{"compound": "Cu3Au-type MnNi₃", "method": "TPSS", "cell volume per atom [Å3/atom]": 11.0, "lab value": "volume = 11.60 Å³/atom (diffraction)"}
{"compound": "B1 RbCl", "method": "PBEsol", "directional harmonic mean hole mass ⟨1/mh*⟩⁻¹ [m_e]": 1.632}
{"compound": "VTiO₄", "space_group": "#31", "method": "AM05", "magnetization M [μB per atom]": 0.16}
{"compound": "ordered Sn₀.₅Ge₀.₅", "space_group": "#194", "method": "PBEsol", "DOS near EF (about ±0.2 eV) [states/eV per atom]": 0.508, "⟨vF⟩ [10⁵ m/s]": 11.01}
{"compound": "TiMoS2Te2", "space_group": "P-6m2", "system": "+1.5% biaxial strain in the (0001) plane, other dimensions held", "method": "r2SCAN", "calculated band gap [eV]": 0.00}
{"compound": "SrZrCo4Ge4", "space_group": "C2/m", "system": "+0.75% biaxial strain in the (010) plane", "method": "PBEsol", "d_max from Ge to its first coordination shell [Å]": 2.595, "strain perpendicular to the (010) plane [%]": -0.678}
{"compound": "AlMnLa₂O₆", "space_group": "#12", "method": "SCAN", "magnetization M [μB per atom]": 0.40}
{"compound": "GaLuO₃", "space_group": "#8", "method": "PBE+D4", "remark": "without LO-TO splitting", "ω_max(Γ) [cm^-1]": 735}